Computed values

Task: estimate the DFT (r2SCAN) result for LiLuSTe (space group P3m1).
Answer: lattice constant a 4.132 Å and lattice constant c 6.921 Å

Q: What does DFT (r2SCAN) give for Pt2Ni3B2 (space group C2/m)?
A: The lattice constant a is 8.019 Å, the lattice constant b is 3.016 Å, the lattice constant c is 6.552 Å, the density is 13.33 g/cm³, the mean distance to the nearest neighbour is 2.092 Å and the β of the conventional cell is 112.5 °.

As measured, UAuSn (P63/mmc) has a = 4.717, c = 7.208 Å (CaIn2 type).
Q: What does DFT-PBEsol give for UAuSn (space group P6_3/mmc)?
A: The lattice constant a is 5.022 Å, the lattice constant c is 5.764 Å, the density is 14.61 g/cm³, the mean distance to the nearest neighbour is 2.882 Å and the shortest distance between two atoms is 2.882 Å.

Experimentally, Zr5AlSn3 (P63/mcm) has a = 8.655, c = 5.871 Å (diffraction).
Task: estimate the DFT (r2SCAN) result for Zr5AlSn3 (space group P6_3/mcm).
Answer: lattice constant a 8.713 Å and lattice constant c 5.893 Å

Task: estimate the DFT (r2SCAN) result for a 2D slab of HgGaTeI.
Answer: lattice constant a 4.161 Å and height between the outermost atoms 5.504 Å

Q: What does DFT (r2SCAN) give for a cesium substitutional on barium (12-fold site) in Ba3SrTa2O9 (space group P-3m1) (11.1% Cs substitution)?
A: The lattice constant a is 6.024 Å, the lattice constant c is 7.412 Å, the mean distance from the doped site to its 12 nearest neighbours is 3.110 Å and the change in volume per atom is -0.055 %.

Task: estimate the r2SCAN+D3(BJ) result for a bismuth substitutional on platinum (site 2 of 2) in ZrTa2Pt2Se10 (space group P3m1) (substitution level 1/6).
Answer: lattice constant a 3.650 Å, lattice constant c 30.19 Å, mean distance from the doped site to its 6 nearest neighbours 2.776 Å and change in volume per atom 2.281 %

Task: estimate the DFT (r2SCAN) result for Zn2SSe (space group Pmc2_1).
Answer: lattice constant a 3.905 Å, lattice constant b 6.769 Å and lattice constant c 12.79 Å